Calculated properties

1. ordered Ga0.5Al0.5N (P3m1, #156), +2% uniaxial strain along [1-100], other dimensions held: AM05 calculated VBM–CBM gap 2.49 eV
2. C6 Mo3 Nb1 W2 (P3m1, #156), +4.5% uniaxial strain along [11-20], other dimensions held: DFT (r2SCAN) calculated VBM–CBM gap 0.00 eV
3. Ba2 Ca1 O9 Ti3 (P-3m1, #164), on the lattice of Ba2SrTi3O9: r2SCAN+rVV10 calculated VBM–CBM gap 2.19 eV
4. Sn3Si5 (C2/c): PBE0@PBE calculated VBM–CBM gap 1.52 eV
5. Ga1 O3 Sc1 (R3c, #161), on the lattice of InGaO3: DFT-LDA calculated VBM–CBM gap 3.41 eV
6. WTeMo2O12 (Cm), -1% biaxial strain in the (001) plane: HSE06@PBE calculated VBM–CBM gap 2.57 eV
7. ordered Ga0.6Al0.4P (Cm, #8): HSE06@PBE calculated VBM–CBM gap 2.24 eV
8. Al2 Ga3 In1 N6 (Cm, #8): DFT (r2SCAN) calculated VBM–CBM gap 2.08 eV
9. S1 Se5 (P1, #1), -1% uniaxial strain along [001]: HSE06@PBE calculated VBM–CBM gap 1.73 eV
10. Au1 Cl1 I1 Li1 (Pmm2, #25): HSE06@PBE calculated VBM–CBM gap 2.21 eV
11. N2 Si1 Zn1 (R3m, #160): hybrid DFT (HSE06) calculated VBM–CBM gap 1.84 eV
12. wurtzite AlSb, +1% biaxial strain in the (0001) plane: DFT-LDA calculated VBM–CBM gap 0.71 eV; vs lab value: unstrained AlSb (F-43m): band gap 1.6 eV (300 K)
13. ordered AlAs0.5Sb0.5 (C222, #21), -3% uniaxial strain along [100]: HSE06@PBE calculated VBM–CBM gap 1.58 eV
14. Ga1 Li1 S2 (P21, #4): HSE06@PBE calculated VBM–CBM gap 3.53 eV; vs lab value: Ga1 Li1 S2 (orthorhombic Pna21): band gap 4.15 eV (single crystal, optical absorption)
15. B2 NiAl (Pm-3m), at 12 GPa: rSCAN calculated VBM–CBM gap 0.00 eV; vs lab value: NiAl (CsCl structure, Pm-3m) at ambient pressure: band gap 0 eV (metallic, no gap)
16. Na1 O1 Tl1 (P63mc, #186): DFT (r2SCAN) calculated VBM–CBM gap 1.35 eV